Computed values

GW (G₀W₀@PBE) predicts that BiTeF (space group P6<sub>3</sub>mc) has a theoretical band gap of 1.5 eV. DFT (PBE) gives otavite (cadmium carbonate) (space group R-3c) (remark: without LO-TO splitting) a top zone-centre optical mode of 1354 1/cm. As measured, it has a highest zone-centre phonon of 1393 cm⁻¹ (powder, Raman at ambient conditions). RPBE gives In3AlN4 (space group Pmm2) an atomic volume of 15 A^3/atom. HSE06@PBE predicts that SnGe<sub>2</sub>SiO<sub>8</sub> (space group C2/m) (-1% biaxial strain in the (001) plane) has a theoretical minimum vertical band gap of 4.019 eV. r2SCAN meta-GGA predicts that calcite-type strontium carbonate (space group R-3c) (+1.5% uniaxial strain along [1-100]) has a strain energy per atom of 0.535 meV atom⁻¹ and a σ<sub>uniaxial</sub> (tensile > 0) of 0.862 GPa. DFT (PBE) predicts that HfTi3O8 (space group P2/c) (P2/c order with 50% unlike pairs) has an atomic volume of 12 A^3/atom. r2SCAN meta-GGA gives Cs<sub>4</sub>CaPb<sub>3</sub>Br<sub>12</sub> (space group Im-3m) a direction-averaged hole mass m<sub>h</sub> (harmonic mean) of 0.303 mₑ. PET-OMAD-S (machine-learned potential) predicts that Zr<sub>3</sub>N (space group R-3c) (-1.5% biaxial strain in the (0001) plane) has an atomic volume of 17 A^3/atom.